* Ba3Sn2Te7 in I4/mmm, No. 139: DFT (PBEsol) energy of formation -0.8 eV/atom
* CdSiS3, 2D slab: SevenNet-0 (machine-learned potential) (remark: doubtful: it includes the strain energy of another functional's geometry) energy of formation -0.3 eV/atom
* SnSi3CGe3 in R3m, No. 160: DFT (PBEsol) (remark: doubtful: it includes the strain energy of another functional's geometry) energy of formation 0.3 eV/atom
* alpha-quartz silica: r2SCAN+D4 energy of formation -3.1 eV/atom; vs experimental value: formation enthalpy = -910.9 kJ/mol (low quartz (α-quartz), 298 K)
* PtGe (platinum monogermanide) in P213, No. 198: SCAN (remark: doubtful: it includes the strain energy of another functional's geometry) energy of formation -0.4 eV/atom; vs experimental value: PtGe (Pnma): formation enthalpy = -91 kJ/mol (by direct synthesis calorimetry)
* Mn3Zn2In in P4/mmm, No. 123: DFT (PBE) energy of formation 0.1 eV/atom
* rock-salt GaAs in Fm-3m: DFT (PBEsol) energy of formation -0.1 eV/atom; vs experimental value: GaAs (F-43m): formation enthalpy = -71 kJ/mol (298 K)
* ZrHf2S4Se2 in P3m1, No. 156: PBE+D3(BJ) energy of formation -1.6 eV/atom